Calculated properties

| Crystal | Space group | Case | Functional | Remark | Result | measured |
|---|---|---|---|---|---|---|
| Ba₂Zn₂GeSn | P6̄m2, no. 187 | - | LDA | - | electronic density of states near the Fermi level (within about 0.2 eV) 0.295 states/eV per atom | - |
| AgZn₂Al | Pmmn, no. 59 | - | PBEsol | - | electronic density of states near the Fermi level (within about 0.2 eV) 0.183 states/eV per atom | - |
| Sc₃Pd₂Ni | P4/mmm, no. 123 | uniaxial strain ∥ [110]: -3%, transverse dimensions constant | PBEsol | - | electronic density of states near the Fermi level (within about 0.2 eV) 0.623 states/eV per atom; uniaxial stress (tension positive) -5.820 GPa | - |
| Ta₄Nb₃V | P4/mmm, no. 123 | - | PBEsol | - | electronic density of states near the Fermi level (within about 0.2 eV) 1.483 states/eV per atom; Hill-averaged shear modulus GH 53.45 GPa; Young's modulus E in the Hill approximation 147.0 GPa; single-crystal elastic constant C11 279.6 GPa; single-crystal elastic constant C12 151.6 GPa; single-crystal elastic constant C13 155.7 GPa | - |
| purple plague (AuAl2) | Fm-3m | -1.5% biaxial strain in the (111) plane | PBEsol | - | electronic density of states near the Fermi level (within about 0.2 eV) 0.299 states/eV per atom; average band velocity magnitude at EF 10.74 10⁵ m/s; E_strain 4.403 meV atom⁻¹; average of the two in-plane principal stresses (tension taken as positive) -2.683 GPa | - |
| MoPd₄ | I4/m, no. 87 | +2% isotropic strain within the (001) plane | LDA (VWN) | - | electronic density of states near the Fermi level (within about 0.2 eV) 0.815 states/eV per atom | - |
| RhPt | P4/nmm, no. 129 | - | WC | - | electronic density of states near the Fermi level (within about 0.2 eV) 1.689 states/eV per atom; average band velocity magnitude at EF 3.377 10⁵ m/s | - |
| MoCo2 | Cmcm | at 15 GPa | PBEsol | - | electronic density of states near the Fermi level (within about 0.2 eV) 1.042 states/eV per atom | - |
| Cu3Au-type Mn₃Pt | - | - | LDA | - | electronic density of states near the Fermi level (within about 0.2 eV) 1.813 states/eV per atom; average band velocity magnitude at EF 2.068 10⁵ m/s; spin polarization P close to the Fermi level 2.34 %; largest local spin magnetic moment μ_spin 3.181 Bohr magnetons | ordered moment = 3 μB (for Mn, 77 K, neutron powder diffraction) |
| SrIrGe₂ | R3̄m, no. 166 | in the SrNiGe₂ lattice | HISS+SOC | - | electronic density of states near the Fermi level (within about 0.2 eV) 0.357 states/eV per atom; average band velocity magnitude at EF 5.531 10⁵ m/s | - |
| MgZrPtAg | F-43m | - | HISS+SOC | - | electronic density of states near the Fermi level (within about 0.2 eV) 0.506 states/eV per atom; average band velocity magnitude at EF 5.101 10⁵ m/s | - |
| BaAuZn2 | R-3m | on the lattice of BaPdZn2 | PBEsol | - | electronic density of states near the Fermi level (within about 0.2 eV) 0.683 states/eV per atom; average band velocity magnitude at EF 5.194 10⁵ m/s | - |
| Ti₃Ag | Pm3̄n, no. 223 | -3% isotropic strain within the (001) plane | HISS | - | electronic density of states near the Fermi level (within about 0.2 eV) 0.626 states/eV per atom; E_strain 21.72 meV atom⁻¹; average of the two in-plane principal stresses (tension taken as positive) -8.159 GPa | - |
| NaMgAuF6 | P312 | - | vdW-DF-C09 | doubtful: a missing or small moment may come from starting with too little spin, or none | electronic density of states near the Fermi level (within about 0.2 eV) 1.091 states/eV per atom | - |
| VCuPd2 | I-4m2 | - | vdW-DF-cx | - | electronic density of states near the Fermi level (within about 0.2 eV) 0.823 states/eV per atom; average band velocity magnitude at EF 2.760 10⁵ m/s; spin polarization P close to the Fermi level 58.97 %; largest local spin magnetic moment μ_spin 1.135 Bohr magnetons | - |
| NbRh₃Ge₂ | P4/mmm, no. 123 | - | LDA | - | electronic density of states near the Fermi level (within about 0.2 eV) 0.858 states/eV per atom | - |
| ZrTi₂Pd | P4/mmm, no. 123 | - | vdW-DF-C09 | - | electronic density of states near the Fermi level (within about 0.2 eV) 0.961 states/eV per atom; average band velocity magnitude at EF 2.851 10⁵ m/s | - |
| Sr2IrPtN2 | Pmmm | - | LDA | - | electronic density of states near the Fermi level (within about 0.2 eV) 0.282 states/eV per atom | - |
| Ba₃SnO | Pm3̄m, no. 221 | in the Sr₃SnO lattice | PBEsol | - | electronic density of states near the Fermi level (within about 0.2 eV) 0.227 states/eV per atom | - |
| Hf3TiSn2 | Fmm2 | on the lattice of Hf3TiGe2 | OFR2 | doubtful | electronic density of states near the Fermi level (within about 0.2 eV) 0.286 states/eV per atom | - |
| Ru₂AlCu | R3̄m, no. 166 | - | PBEsol | - | electronic density of states near the Fermi level (within about 0.2 eV) 0.979 states/eV per atom; average band velocity magnitude at EF 2.587 10⁵ m/s; Hill-averaged shear modulus GH 76.12 GPa; Young's modulus E in the Hill approximation 205.1 GPa; single-crystal elastic constant C11 350.6 GPa; single-crystal elastic constant C12 177.2 GPa | - |
| MgCuZn₂ | I4/mmm, no. 139 | - | WC | - | electronic density of states near the Fermi level (within about 0.2 eV) 0.245 states/eV per atom; average band velocity magnitude at EF 10.64 10⁵ m/s | - |
| Al₂GaN₂As | P3m1, no. 156 | - | MS-B86bl | - | electronic density of states near the Fermi level (within about 0.2 eV) 0.155 states/eV per atom | - |
| Rh2PdZn3 | P4/mmm | - | vdW-DF2 | - | electronic density of states near the Fermi level (within about 0.2 eV) 0.467 states/eV per atom | - |
| ZrAuGa | P63mc | - | PBEsol | - | electronic density of states near the Fermi level (within about 0.2 eV) 0.318 states/eV per atom; Hill-averaged shear modulus GH 68.89 GPa; Young's modulus E in the Hill approximation 177.0 GPa; single-crystal elastic constant C11 247.8 GPa; single-crystal elastic constant C12 122.5 GPa; single-crystal elastic constant C13 82.66 GPa | - |
| CdZnGe | Cmcm | - | PBEsol | doubtful: the cell's symmetry or starting geometry may have kept it from a lower structure | electronic density of states near the Fermi level (within about 0.2 eV) 0.345 states/eV per atom | - |
| BaSi | Cmcm, no. 63 | - | LDA | - | electronic density of states near the Fermi level (within about 0.2 eV) 0.353 states/eV per atom | - |
| AgAl | Pnma | - | LDA | - | electronic density of states near the Fermi level (within about 0.2 eV) 0.250 states/eV per atom | - |
| Heusler NbCo2Al | Fm-3m | +4.5% shear strain between [001] and [110] | LDA | - | electronic density of states near the Fermi level (within about 0.2 eV) 0.772 states/eV per atom; average band velocity magnitude at EF 2.198 10⁵ m/s; spin polarization P close to the Fermi level 0.63 %; largest local spin magnetic moment μ_spin 0.826 Bohr magnetons | unstrained NbCo2Al (Fm-3m): ordered moment = 0.67 μB (for Co) |
| delafossite PtCoO₂ | - | - | LDA | - | electronic density of states near the Fermi level (within about 0.2 eV) 0.188 states/eV per atom; average band velocity magnitude at EF 5.809 10⁵ m/s | - |
| HfZr₄ | Immm, no. 71 | +2% isotropic strain within the (010) plane | PBEsol | - | electronic density of states near the Fermi level (within about 0.2 eV) 0.923 states/eV per atom; E_strain 10.65 meV atom⁻¹; average of the two in-plane principal stresses (tension taken as positive) 3.716 GPa | - |
| Ca₂Mg₃Pd₂ | C2/m, no. 12 | +2% isotropic strain within the (001) plane | r2SCAN | - | electronic density of states near the Fermi level (within about 0.2 eV) 0.499 states/eV per atom; E_strain 4.093 meV atom⁻¹; average of the two in-plane principal stresses (tension taken as positive) 1.324 GPa | - |